Computed values

Calculations on ordered Hf<sub>0.5</sub>Zr<sub>0.5</sub>C (R-3m) with DFT-r2SCAN yield a crystallographic density D<sub>x</sub> of 9.54 g/cc, an energy relative to competing phases of 3 meV per atom, a cohesive energy per atom of 7.88 eV atom⁻¹ and a density of states at the Fermi level of 0.12 per eV per atom. Calculations on Ti<sub>4</sub>GeN<sub>2</sub> (Cmcm) with DFT-r2SCAN yield a magnetization M of 0.0 μ_B/atom. With r²SCAN+rVV10, we obtain for BiAsTe<sub>3</sub> (R3m) a magnetization M of 0.0 μ_B/atom. Calculations on Cd<sub>3</sub>InAsS<sub>3</sub> (P3m1) with r²SCAN+rVV10 yield a crystallographic density D<sub>x</sub> of 5.00 g/cc, an energy relative to competing phases of 16 meV per atom and a cohesive energy per atom of 3.03 eV atom⁻¹. With HSE06 with spin-orbit coupling where it matters, at 300 K, we obtain for AgMg<sub>2</sub>InTe<sub>4</sub> (I-42m) a hole density-of-states effective mass (HSE06) of 1.04 m_0 and a density of states effective mass for electrons m<sub>de</sub> with the HSE06 hybrid functional of 0.16 m_0. With DFT-r2SCAN, we obtain for SrFe<sub>2</sub>OS<sub>2</sub> (Pmmn) a crystallographic density D<sub>x</sub> of 4.13 g/cc, an energy relative to competing phases of -7 meV per atom and a cohesive energy per atom of 4.79 eV atom⁻¹. With DFT-r2SCAN, we obtain for the (001) surface of CuGaAl4Se8 (P-42m) a surface energy per unit area of 0.2 J/m². Calculations on ScHf<sub>3</sub>N<sub>4</sub> (R-3m) with anisotropic Eliashberg theory in r²SCAN yield an anisotropic Eliashberg T<sub>c</sub> (r2SCAN) of 8.9 K. With r²SCAN+U, we obtain for NbV<sub>3</sub>O<sub>10</sub> (P4) a crystallographic density D<sub>x</sub> of 3.77 g/cc and an energy relative to competing phases of 13 meV per atom. With phonons at Γ and the response to a field (r²SCAN+rVV10), we obtain for MgTe<sub>9</sub> (C2) (temperature: 600, bands: hse06, carriers: holes, doping: 19) an ε<sub>static</sub> as supplied to AMSET of 36.6 and an effective polar optical phonon energy of 11 meV. With DFT-r2SCAN, we obtain for LiCrTe<sub>2</sub> (I4<sub>1</sub>/amd) a largest atom-resolved magnetic moment of 3.36 μ_B, a magnetisation μ<sub>0M</sub> of 0.38 T, an absolute value of the spin polarization at E<sub>F</sub> of 54 % and an energy change from FM to the most stable non-FM ordering of 22 meV per magnetic atom. Measurements on LiCrTe2 (P-3m1) find an ordered moment of 3.09 μB (for Cr, 1.8 K, neutron powder diffraction). With r²SCAN+rVV10, we obtain for ordered In<sub>0.25</sub>Ga<sub>0.75</sub>S (P3m1) a volume of 23 Å^3/atom. With r²SCANh, we obtain for SrCu<sub>6</sub>O<sub>4</sub> (Pban) a calculated minimum direct band gap of 1.90 eV, a crystallographic density D<sub>x</sub> of 5.38 g/cc and an energy relative to competing phases of 53 meV per atom. Calculations on Zr2Si3 (I-4m2) with DFT-r2SCAN yield a ΔH<sub>f</sub> of -0.8 eV atom⁻¹. With first-order quasi-harmonic phonons in HSE06 (with r²SCAN's k-mesh correction), we obtain for LiBe<sub>2</sub>GaSe<sub>4</sub> (I-4) a V(300 K) from first-order QHA with HSE06 of 19.92 Å^3/atom and a fraction of the positive contribution to thermal expansion canceled by modes with negative Grüneisen parameters at room temperature (HSE06) of 3 %. With r²SCAN+rVV10, we obtain for (SF<sub>3</sub>)(BF<sub>4</sub>) (I222) a calculated band gap of 6.4 eV. Calculations on Os<sub>12</sub>GeSi<sub>11</sub> (P3) with DFT-r2SCAN yield a calculated band gap of 0.6 eV. Calculations on Lu2ZnS4 (R-3m) with DFT-r2SCAN yield a ΔH<sub>f</sub> of -1.9 eV atom⁻¹. With DFT-HSE06, we obtain for NaCaMgSbO (Pmmm) a calculated minimum direct band gap of 0.34 eV. With DFT-r2SCAN, we obtain for Cd<sub>2</sub>ZnAlSi<sub>2</sub>As<sub>5</sub>S (P1) a bulk modulus K of 68 GPa. With DFT-r2SCAN, we obtain for L10 FePd(100) a surface energy per unit area of 1.9 J/m². With DFT-r2SCAN, we obtain for Na<sub>8</sub>CaPd (Cmcm) a principal plasma energy ratio ħω_p,mid/ħω_p,max of 0.88, a solar absorptance of a flat surface of 13 %, a luminous transmittance in daylight (10 nm film) of 75 %, a negative of the ratio of the real to the imaginary part of the permittivity at 633 nm of 4.88, an optical reflectivity at a wavelength of 633 nm of 88 % and a polarised reflectance contrast ΔR at 633 nm of 4 points. Calculations on Hg2W3MoSe8 (P-3m1) (temperature: 600, carriers: electrons, doping: 19) with DFT-r2SCAN yield a calculated band gap with SOC of 0.75 eV. With DFT-r2SCAN, we obtain for LiMgTi2NbC2O3 (R3m) a G of 89 GPa and a modulus of elasticity of 227 GPa.